DFT results

dolomite CaMgC2O6 [R-3], P = 3 GPa | GGA-PBE | average volume per atom 10.8 Å³/atom [lab value: CaMgC2O6 (R-3) at ambient pressure: volume = 10.67 Å³/atom (297 K, diffraction)]